Li4Sb3Br3 (space group Cm) was studied in PET-OMAD-S (machine-learned potential), where its volume equals 27.6 Å³/atom.

NbMoSe2Te2 (space group P-6m2) was studied in LDA, where its density of states within about 0.2 eV of the Fermi level equals 0.816 states/eV per atom.

PbFCl-type lanthanum oxide chloride ((001) in-plane biaxial strain of +3%) was studied in AM05, where its energy relative to the unstrained cell equals 12.91 meV/atom and its mean in-plane stress, positive in tension equals 3.426 GPa.

Within LDA, low cristobalite (silicon(IV) oxide) is found to have a volume of 13.9 Å³/atom. Experiment gives it a volume of 14.40 Å³/atom (338 K, diffraction).

Within revTPSS, ordered In0.5Ga0.5N (space group P3m1) (remark: doubtful: the gap is so narrow that the bands may be crossed or inverted) is found to have a theoretical smallest direct gap of 0.109 eV. When In0.5Ga0.5N (alloy, wurtzite, P63mc) is measured, the band gap is 1.75 eV (film, 295 K, optical absorption).

Sc3GaAs4 (space group P3m1) (with the lattice vectors of In3GaAs4) was studied in PBEsol, where its elastic constant C33 equals 67.91 GPa, its elastic constant C44 equals 7.26 GPa, its Poisson's ratio (Hill average) equals 0.424, its longitudinal speed of sound in a polycrystal equals 4.178 km/s, its transverse speed of sound in a polycrystal equals 1.521 km/s and its elastic Debye temperature equals 171.8 K.

Within Stillinger-Weber (force field), ordered ZnS0.5Te0.5 (space group R3m) (ε_[0001] = +1.5%, uniaxial) is found to have a lowest optical phonon at the zone centre (negative if imaginary) of 84.68 cm⁻¹.

Within PBE, BaZrCo2Zn8 (space group P-6m2) (spins ferromagnetic) is found to have a formation energy of -0.04 eV/atom.